* In4V (Im-3m, cubic): DFT (PBEsol) electronic density of states near the Fermi level (within about 0.2 eV) 0.639 states/eV per atom, spin polarization ratio near the Fermi energy -48.85 %, arithmetic mean of the Voigt and Reuss shear moduli 39.92 GPa, Young's modulus (Voigt–Reuss–Hill average) 99.85 GPa, elastic constant C11 114.2 GPa, elastic constant C12 42.91 GPa
* anti-ThCr2Si2-type BiGd2O2, [100]–[001] shear strain: +4.5%: PBEsol+U+SOC electronic density of states near the Fermi level (within about 0.2 eV) 0.136 states/eV per atom, largest atomic spin magnetic moment 6.817 μ_B, maximum absolute local orbital moment 0.007 μ_B
* Cl3HgK (Pm-3m, cubic): vdW-DF3-opt2 electronic density of states near the Fermi level (within about 0.2 eV) 0.135 states/eV per atom, arithmetic mean of the Voigt and Reuss shear moduli 9.27 GPa, Young's modulus (Voigt–Reuss–Hill average) 25.48 GPa, elastic constant C11 54.77 GPa, elastic constant C12 22.99 GPa, elastic constant C44 6.37 GPa
* GaIn2Zr3 (P4/mmm, tetragonal), uniaxial strain ∥ [100]: -1.5%: DFT (PBEsol) electronic density of states near the Fermi level (within about 0.2 eV) 0.741 states/eV per atom, elastic strain energy 2.185 meV per atom, uniaxial normal stress (compression negative) -2.041 GPa
* L11 PtCu (R-3m): r2SCAN meta-GGA electronic density of states near the Fermi level (within about 0.2 eV) 0.390 states/eV per atom, mean Fermi velocity ⟨v_F⟩ 7.998 10⁵ m/s
* CrO4Sb (Cmmm, orthorhombic): WC electronic density of states near the Fermi level (within about 0.2 eV) 0.071 states/eV per atom, spin polarization ratio near the Fermi energy 83.82 %, largest atomic spin magnetic moment 2.649 μ_B
* rhombohedral CuLaO3, +2% uniaxial deformation along [11-20], cell otherwise fixed: DFT (PBEsol) electronic density of states near the Fermi level (within about 0.2 eV) 0.278 states/eV per atom, elastic strain energy 3.033 meV per atom, uniaxial normal stress (compression negative) 4.700 GPa
* BaBi2Zn2 (I4/mmm, tetragonal), uniaxial strain ∥ [110]: +1%: DFT (PBEsol) electronic density of states near the Fermi level (within about 0.2 eV) 0.256 states/eV per atom
* Ag2NiSiTe4 (I-42m): DFT (PBEsol) electronic density of states near the Fermi level (within about 0.2 eV) 0.576 states/eV per atom
* In2Te (Cm): HSE06 hybrid DFT (remark: doubtful) electronic density of states near the Fermi level (within about 0.2 eV) 0.169 states/eV per atom
* Co3Mn (P6_3/mmc, hexagonal): r2SCAN meta-GGA electronic density of states near the Fermi level (within about 0.2 eV) 0.884 states/eV per atom, spin polarization ratio near the Fermi energy -67.40 %, largest atomic spin magnetic moment 3.482 μ_B [measured: Co0.75Mn0.25 (alloy, Fm-3m): ordered moment 0.6 μB (for Co, average moment)]
* Ni7W (Fm-3m, cubic), uniaxial strain ∥ [111]: +1.6%: LDA (VWN) electronic density of states near the Fermi level (within about 0.2 eV) 1.154 states/eV per atom